Task: estimate the DFT-PBEsol result for the (110) face of MoCoSi [F$\bar{4}$3m] (9.7 Å film).
Answer: specific surface energy 2.12 J/m2

Task: estimate the DFT-r2SCAN result for ordered Hf$_{0.75}$Zr$_{0.25}$O$_{2}$ [I$\bar{4}$2m].
Answer: lattice constant a 5.051 Å and lattice constant c 10.38 Å

Task: estimate the WC result for a (100) film of SnSb (about 15 Å thick).
Answer: E$_{vac}$ − E$_{F}$ 4.20 eV

Q: What does DFT-PBE give for a neutral Sc vacancy (V$_{\mathrm{Sc}}$) (site 1 of 3) in ordered Sc$_{0.875}$Al$_{0.125}$N [Cmmm] (32-atom cell) (remark: doubtful: the moment doesn't fit the electron count, so bands are partly filled on this k-mesh)?
A: The total spin magnetic moment of the cell is 0.530 μ_B and the maximum site-projected spin moment is 0.110 μ_B.

Q: What does DFT-PBE give for the (110) face of LiGaS$_{2}$ [I$\bar{4}$2d] (6.0 Å film)?
A: The theoretical band gap is 2.69 eV.
As measured, bulk LiGaS2 (orthorhombic Pna21) has a band gap of 4.15 eV (single crystal, optical absorption).

Q: What does PBE+D3(BJ) give for a neutral Se vacancy (V$_{\mathrm{Se}}$) in orthorhombic SiSe$_{2}$ (36-atom cell, Si-rich)?
A: The formation enthalpy is 1.52 eV.

Q: What does DFT-PBE give for the (110) face of B1 MgO (8.9 Å film)?
A: The ionization energy is 4.64 eV.
In experiments on MgO (Fm-3m), the ionisation energy is 6.7 eV (MIES).

Task: estimate the DFT-PBEsol result for the (010) face of LiTaO$_{3}$ [Cmcm] (15.0 Å film).
Answer: average nearest-neighbour interatomic distance 1.878 Å, geometric slab thickness excluding atomic radii 13.54 Å and shortest nearest-neighbor distance 1.784 Å

Task: estimate the WC result for the (001) surface of B20 CoGe [P213] (9.3 Å film) (remark: doubtful: it includes the strain energy of another functional's geometry).
Answer: specific surface energy 1.61 J/m2

Q: What does HSE06@PBE give for a 2D slab of HfSn$_{3}$S$_{8}$ [P$\bar{3}$m1] (1 layer)?
A: The ionization energy is 7.39 eV.

Q: What does DFT-r2SCAN give for the (11$\bar{2}$0) face of ordered In$_{0.6}$Ga$_{0.4}$As$_{0.6}$Sb$_{0.4}$ [R3m] (8.6 Å film)?
A: The ionization energy is 4.98 eV.

Task: estimate the DFT-PBEsol result for a slab model of the (10$\bar{1}$0) surface of Pt$_{2}$Al$_{3}$ (about 11 Å thick, with Ti for the outermost Al).
Answer: E$_{vac}$ − E$_{F}$ 4.16 eV

Q: What does DFT-PBE give for ordered Sn$_{0.5}$Ge$_{0.5}$O$_{2}$ [P2$_{1}$/c]?
A: The shortest nearest-neighbor distance is 1.885 Å.

Q: What does DFT (LDA) give for the (010) face of In$_{2}$AlPSb$_{2}$ [Cm] (4.4 Å film)?
A: The electron affinity χ is 3.83 eV.

Q: What does DFT-r2SCAN give for a neutral Al vacancy in AlBN2 [R3m] (28-atom cell)?
A: The mean radial shift ⟨Δr⟩ of the defect's first neighbours (negative if inward) is 0.030 Å and the max. displacement of host atoms is 0.160 Å.

Task: estimate the DFT (LDA) result for the (010) face of PtNiSi$_{2}$ [Pmn2$_{1}$] (16.2 Å film).
Answer: E$_{vac}$ − E$_{F}$ 5.00 eV